Calculated properties

Q: What does LDA give for K2PtCl6-type Rb2WCl6?
A: The mean atomic volume is 24.0 Å³ per atom.
Experiment gives Rb2WCl6 (Fm-3m) a volume of 27.42 Å³/atom (293 K, diffraction).

Task: estimate the revPBE result for Mn4ZnO8 [#12].
Answer: mean atomic volume 11.6 Å³ per atom

Q: What does PBE give for MoNbCN [R3m] (at 12 GPa)?
A: The mean atomic volume is 10.5 Å³ per atom.

Q: What does r²SCAN+rVV10 give for Ge2Ga2Te5 [#164]?
A: The mean atomic volume is 27.0 Å³ per atom.

Task: estimate the PBEsol result for Ag2CuSn [#119].
Answer: mean atomic volume 16.8 Å³ per atom

Q: What does PBE+D3(BJ) give for ordered AlP0.5Sb0.5 [#160] (at 4 GPa)?
A: The mean atomic volume is 23.1 Å³ per atom.

Q: What does PET-OMat-S (machine-learned potential) give for beta-MnO2 [#136] (+2.25% uniaxial strain along [110])?
A: The mean atomic volume is 9.9 Å³ per atom.
When unstrained MnO2 (P42/mnm) is measured, the volume is 9.24 Å³/atom (diffraction).

Task: estimate the PBEsol result for IrCo [#166] (remark: not the ground state).
Answer: mean atomic volume 12.5 Å³ per atom

Task: estimate the Tersoff (force field) result for body-centered tetragonal ZnO (at 3 GPa).
Answer: mean atomic volume 12.7 Å³ per atom
In experiments on ZnO (P63mc) at ambient pressure, the volume is 11.90 Å³/atom (293 K, diffraction).

Q: What does SevenNet-l3i5 (machine-learned potential) give for LaAlY2O6 [#156]?
A: The mean atomic volume is 13.4 Å³ per atom.

Q: What does PBEsol give for Al6N5P [#8]?
A: The mean atomic volume is 11.8 Å³ per atom.

Q: What does r2SCAN give for hcp Ag [P63/mmc]?
A: The mean atomic volume is 17.3 Å³ per atom.
In the lab, it shows a volume of 17.81 Å³/atom (diffraction).

Q: What does rev-vdW-DF2 give for AlB5As6 [#38]?
A: The mean atomic volume is 19.4 Å³ per atom.

Q: What does MACE-MPA-0 (machine-learned potential) give for InGa2N3 [#156] (-2.4% uniaxial strain along [1-100])?
A: The mean atomic volume is 12.9 Å³ per atom.

Q: What does PBE give for KAgIn2Se4 [I-4]?
A: The mean atomic volume is 32.0 Å³ per atom.

Q: What does PBE give for Cs2SnPbCl6 [#123] (+1% biaxial strain in the (001) plane)?
A: The mean atomic volume is 36.4 Å³ per atom.

Q: What does GFN1-xTB (tight binding) give for ordered Si0.5Sn0.5 [#164]?
A: The mean atomic volume is 27.0 Å³ per atom.

Q: What does PET-OMat-S (machine-learned potential) give for VNbO4 [#65]?
A: The mean atomic volume is 11.6 Å³ per atom.

Task: estimate the PBEsol result for Si4C3Ge [#38] (+0.8% uniaxial strain along [010]).
Answer: mean atomic volume 12.6 Å³ per atom

Task: estimate the revPBE result for cubic perovskite SrTiO3.
Answer: mean atomic volume 12.5 Å³ per atom
As measured, it has a volume of 11.85 Å³/atom (diffraction).

Task: estimate the PBE result for Li4Cu2GeSb [P-4m2].
Answer: mean atomic volume 14.5 Å³ per atom

Task: estimate the PET-MAD-S 1.6 (machine-learned potential) result for ordered Si1.5Ge0.5C [#44] (-0.8% uniaxial strain along [100]).
Answer: mean atomic volume 13.0 Å³ per atom

Task: estimate the PBEsol result for ordered Ga0.2Al0.8Sb [#44] (+0.75% biaxial strain in the (100) plane).
Answer: mean atomic volume 29.5 Å³ per atom

Q: What does PET-OMat-S (machine-learned potential) give for CuSbS2 [#62] (+0.5% uniaxial strain along [001])?
A: The mean atomic volume is 21.3 Å³ per atom.
In the lab, unstrained CuSbS2 (Pnma) shows a volume of 20.70 Å³/atom (diffraction).

Task: estimate the PBE result for bcc Fe [Im-3m].
Answer: mean atomic volume 11.4 Å³ per atom
In experiments on it, the volume is 11.64 Å³/atom (10 K, diffraction).

Task: estimate the PBEsol result for MgSnN2 [#156].
Answer: mean atomic volume 14.0 Å³ per atom

Q: What does LDA give for mackinawite (FeS)?
A: The mean atomic volume is 15.2 Å³ per atom.
As measured, FeS (P4/nmm) has a volume of 16.98 Å³/atom (diffraction).

Q: What does r2SCAN give for CsScHf2O6 [Amm2]?
A: The mean atomic volume is 14.2 Å³ per atom.

Q: What does PET-OMAD-S (machine-learned potential) give for Pt2LiZn [#123]?
A: The mean atomic volume is 13.1 Å³ per atom.

Q: What does PBEsol give for Sc4Ir7Co [C2/m]?
A: The mean atomic volume is 15.9 Å³ per atom.

Q: What does r²SCAN+D3(BJ) give for Mo2VReS8 [#25] (+1.2% biaxial strain in the (010) plane)?
A: The mean atomic volume is 17.7 Å³ per atom.

Q: What does r2SCAN give for CoPdSi2 [#4]?
A: The mean atomic volume is 12.2 Å³ per atom.